Computed values

## Ba$_{2}$HfTiO$_{6}$ in Fm-3m
r²SCAN results
static dielectric constant ε$_{0}$: 87
experimental value: BaHf0.5Ti0.5O3 (alloy, Pm-3m): static permittivity 90 (film, approximate, after 700 °C anneal, on TiN)

## stannous monofluorophosphate (SnPO$_{3}$F) in P1
r²SCAN results
static dielectric constant ε$_{0}$: 6

## Ba$_{3}$In$_{2}$N$_{4}$ in Pnna
r²SCAN results
static dielectric constant ε$_{0}$: 33

## KLi$_{2}$F$_{3}$ in I4/mmm
r2SCAN+rVV10 results
static dielectric constant ε$_{0}$: 7

## K$_{3}$Sc$_{2}$V$_{3}$O$_{12}$ in C2/c
r²SCAN results
static dielectric constant ε$_{0}$: 11

## potassium sodalite (K$_{4}$Al$_{3}$Si$_{3}$O$_{12}$Cl)
r²SCAN results
static dielectric constant ε$_{0}$: 4

## tetragonal NaBBr₄ in I4̄2m
r2SCAN+rVV10 results
static dielectric constant ε$_{0}$: 7

## pyrite-type osmium(IV) sulfide in Pa-3
r²SCAN results
static dielectric constant ε$_{0}$: 19

## lanthanum magnesium titanate (La$_{2}$MgTiO$_{6}$) in P2$_{1}$/c
r²SCAN results
static dielectric constant ε$_{0}$: 32
experimental value: static permittivity 28.4 (powder, Hakki-Coleman microwave resonator)

## caesium silver bismuth iodide (Cs$_{2}$AgBiI$_{6}$) in I4/m
r2SCAN+rVV10 results
static dielectric constant ε$_{0}$: 15

## TaNbO5 in Cm
r2SCAN+D4 results
static dielectric constant ε$_{0}$: 26

## La$_{4}$O$_{4}$SeS in P-3m1
r²SCAN results
static dielectric constant ε$_{0}$: 16